First-principles data

formula & symmetry & system & functional & remark & result & lab value \\
\hline
Ba$_{2}$NiPdO$_{5}$ & #2 & - & r2SCAN+U & the magnetic order is undecided & magnetization M 0.0 μ_B/atom & - \\
Pd$_{3}$Ge & #140 & - & r2SCAN & - & magnetization M 0.0 μ_B/atom & - \\
Mn$_{2}$Al$_{9}$ & #14 & - & r2SCAN & - & largest atom-resolved magnetic moment 2.04 μ_B; J$_{s}$ 0.00 T; magnitude of the spin polarization at the Fermi level 0.00 %; min(E$_{non}$-FM) − E$_{FM}$ -49 meV per magnetic atom & - \\
InAl$_{2}$TiO$_{6}$ & #176 & - & r2SCAN+U & - & formation energy per atom -3.0 eV/atom & - \\
YMn2Cu2As2Te2 & P-3m1 & - & r2SCAN & - & magnetization M 0.0 μ_B/atom & - \\
PdScAlTe5 & C2/m & no spin & r2SCAN+rVV10 & - & mass per unit volume 5.86 g/cm^3; cohesive energy per atom 3.79 eV/atom; DOS(E$_{F}$) 0.108 per eV per atom & - \\
CrNi2Ir & I4/mmm & - & r2SCAN & the magnetic order is undecided & magnetization M 0.7 μ_B/atom & - \\
CoNi & Pnma & - & PBEsol & - & cell volume per atom 10 Å3/atom & - \\
ScNiAg$_{3}$Bi$_{3}$ & #59 & - & r2SCAN+rVV10 & - & formation energy per atom -0.2 eV/atom & - \\
ZrO$_{2}$ & #15 & - & r2SCAN & - & elastic shear modulus 40 GPa; tensile modulus 108 GPa & ZrO2 (P21/c): Young's modulus 244 GPa (powder, compiled measurements extrapolated to zero porosity); ZrO2 (monoclinic, P21/c): shear modulus 97 GPa (polycrystal, extrapolated to zero porosity) \\
BaMn$_{3}$Se$_{4}$ & #121 & - & r2SCAN & - & largest atom-resolved magnetic moment 4.29 μ_B; J$_{s}$ 0.00 T; min(E$_{non}$-FM) − E$_{FM}$ -73.6 meV per magnetic atom & - \\
CsFeMoO$_{5}$ & #62 & double counting: following, kelvin: 600 & r2SCAN+DMFT at 600 K & - & magnetic-ion share of the DMFT DOS at the gap edge where that share is smaller (0 if gapless or if a wide band sets the gap) 7 % & - \\
τ-Co$_{20}$Al$_{3}$B$_{6}$ & - & - & PBEsol & - & calculated bandgap 0.0 eV & - \\
Cr$_{2}$AsP & #59 & (101) facet & r2SCAN & - & surface energy σ 1.4 J/m² & - \\
Zn3InAlN4 & Pbca & - & r2SCAN & - & magnetization M 0.0 μ_B/atom & - \\
MnCoNi$_{2}$Be$_{2}$ & #99 & - & r2SCAN & - & mass per unit volume 7.11 g/cm^3; ΔE vs. competing phases 68 meV atom⁻¹; cohesive energy per atom 4.45 eV/atom; DOS(E$_{F}$) 0.31 per eV per atom & - \\
Tl$_{4}$HgPdSe$_{4}$ & #82 & - & HSE06 & - & calculated bandgap 0.4 eV & - \\
TlPr$_{2}$MnTe$_{5}$ & #12 & - & r2SCAN & - & cell volume per atom 37 Å3/atom & - \\
Zn3InSi & P3 & - & r2SCAN & - & magnetization M 0.0 μ_B/atom & - \\
Mn$_{4}$HTe$_{2}$Br$_{3}$ & #156 & - & r2SCAN+rVV10 & - & formation energy per atom -0.6 eV/atom & - \\
Ho2Cr2O7 & I41/a & double counting: following, kelvin: 600 & PBEsol+DMFT at 600 K, paramagnetic & 4f levels left out; 4f moments left out & paramagnetic DFT+DMFT gap 0.0 eV; largest screened local moment along one axis from paramagnetic DMFT 2.00 μ_B; largest equal-time local moment along one axis in DMFT 2.35 μ_B & - \\
NiGaO$_{3}$ & #62 & - & r2SCAN+U & - & formation energy per atom -1.6 eV/atom & - \\
CsNdTe4 & P4/nbm & (001) surface, another cut & r2SCAN+rVV10 & may be polar & surface energy σ 0.6 J/m² & - \\
Co2Pd14S7 & Fmm2 & (010) surface & r2SCAN & - & surface energy σ 1.1 J/m² & - \\